Computed values

BeAg2SnS4 (beryllium silver tin sulfide) (space group I-42m, tetragonal), (100) surface, 10.5 Å slab by PBEsol -> electron affinity 4.48 eV
alpha-Sr2VO4, (100) surface, 3.8 Å slab by HSE06 (remark: doubtful) -> calculated band gap 1.59 eV; vs measured: Sr2VO4 (I4/mmm): band gap = 0.2 eV (film, optical conductivity)
intermetallic TaSn2 (space group P3112, trigonal), substitutional Bi impurity at the Sn site, 1 in every 18 substituted by HSE06 -> density of states within about 0.4 eV of the Fermi level 0.343 states/eV per atom
HfMoN (hafnium molybdenum nitride) (space group P4/nmm, tetragonal), (101) surface, 8.8 Å slab by MS-B86bl -> work function 4.11 eV
InTiF5 (indium titanium fluoride) (space group Imm2, orthorhombic) by PBEsol -> calculated band gap 1.32 eV
YHfSb (yttrium hafnium antimonide) (space group P4/nmm, tetragonal), neutral H interstitial, 24-atom supercell, elemental reference states by LDA (remark: doubtful: it includes the strain energy of another functional's geometry) -> defect formation energy -1.05 eV
FeSn2 (space group I4/mcm) by r2SCAN (remark: not the ground state) -> lattice constant a 6.614 Å, lattice constant c 5.302 Å; vs measured: a = 6.539, c = 5.325 Å (diffraction)
SrMgPt2Zn (space group I-4m2), (100) surface, 8.3 Å film by r2SCAN -> mean distance to the nearest neighbour 2.667 Å, distance between the film's outermost nuclei 6.408 Å, shortest distance between two atoms 2.482 Å
BaAgGaGe2 (barium silver gallium germanide) (space group I-4m2, tetragonal), (100) surface, 4.6 Å slab by TM -> density of states within about 0.2 eV of the Fermi level 0.567 states/eV per atom
La3Pt3P2 (lanthanum platinum phosphide) (space group Cmcm, orthorhombic) by PET-OMAD-S (machine-learned potential) -> energy of formation -1.29 eV/atom
intermetallic ScPd14Zn (space group P4/mmm, tetragonal) by r2SCAN+SOC -> density of states within about 0.4 eV of the Fermi level 1.027 states/eV per atom
intermetallic MoPd6Zn (space group P4/mmm, tetragonal) by r2SCAN+SOC -> density of states within about 0.4 eV of the Fermi level 0.572 states/eV per atom
intermetallic SrNiAl2 (space group R-3m, rhombohedral) by PBEsol (remark: without LO-TO splitting) -> top optical phonon 366 cm-1
Ba4SiCl4 (space group C2/m), (001) surface, 9.7 Å film by r2SCAN+D3(BJ)-ATM -> electron affinity 2.11 eV
In3Al5N7P (space group P3m1), neutral Al vacancy (site 5 of 5), 48-atom cell, from the pure elements by PET-OMAD-S (machine-learned potential) -> defect formation energy 0.40 eV
intermetallic BaPt4Pd8 (space group C2/m, monoclinic), neutral Pd self-interstitial, 26-site supercell by PBEsol -> density of states within about 0.4 eV of the Fermi level 1.081 states/eV per atom
WRu3 (space group I4/mmm), (100) surface, 5.7 Å film by r2SCAN -> mean distance to the nearest neighbour 2.613 Å, distance between the film's outermost nuclei 3.723 Å, shortest distance between two atoms 2.596 Å
Cr3Si-type Ti3Pt, substitutional Cd impurity at the Ti site, x_Cd = 16.7% by r2SCAN -> mean distance from the doped site to its 14 nearest neighbours 2.957 Å, change in volume per atom 2.903 %
intermetallic Ti4CoIr3 (space group Cmmm, orthorhombic) by r2SCAN -> density 11.77 g/cm³, mean distance to the nearest neighbour 2.639 Å, mean distance from Ir to its 12 nearest neighbours 2.789 Å, mean distance from Co to its 12 nearest neighbours 2.767 Å
B2 C8 Cu1 N8 (space group C2/m, monoclinic), atomically thin sheet, 1L by rVV10 -> ionization energy 8.93 eV
intermetallic Y2PdGa7 (space group P-4m2, tetragonal), substitutional Al impurity at the Ga site (site 2 of 5), 1 in every 28 substituted by r2SCAN+rVV10+SOC -> density of states within about 0.4 eV of the Fermi level 0.283 states/eV per atom
As1 B6 N3 P2 (space group P3m1, trigonal), neutral vacancy on the As sublattice, 48-site supercell by r2SCAN -> mean outward shift of the defect site's first shell of neighbours -0.135 Å, largest shift of a host atom 0.299 Å
Ag4GaSn (space group C2/m), neutral Ag interstitial, 24-atom cell by PBEsol -> density of states within about 0.4 eV of the Fermi level 0.275 states/eV per atom
intermetallic PtNi2Cu3 (space group R-3m, rhombohedral) by r2SCAN -> net moment 0.22 μB/atom
intermetallic TiRh5Zn2 (space group I4/mmm, tetragonal) by MACE-MPA-0 (machine-learned potential) -> energy of formation -0.47 eV/atom
intermetallic PtAu3 (space group Pmm2, orthorhombic), substitutional Zn impurity at the Pt site, 1 in every 8 substituted by HISS -> density of states within about 0.4 eV of the Fermi level 0.268 states/eV per atom
Au3Sn2Sb (gold tin antimonide) (space group C2/c, monoclinic), (001) surface, 9.5 Å slab by r2SCAN (remark: doubtful) -> density of states within about 0.2 eV of the Fermi level 0.358 states/eV per atom
intermetallic ScHfZr5Ti (space group Amm2, orthorhombic) by PBEsol -> energy of formation 0.01 eV/atom
intermetallic RhPt2Bi4, film with its surfaces parallel to the (001) planes, around 12 Å in thickness, indices relative to the ordered structure's axes, outermost Bi exchanged for Sn by HSE06 -> density of states within about 0.2 eV of the Fermi level 0.441 states/eV per atom
delafossite AgInO2 (space group R-3m), Hg substituting for In, 1 in 7 by r2SCAN -> largest spin moment on one atom 0.060 μB
C1 Si2 (space group I41/amd, tetragonal) by r2SCAN -> volume 13.1 Å³/atom
Zr5Ru (space group C2/m) by HSE06 -> density of states within about 0.4 eV of the Fermi level 0.839 states/eV per atom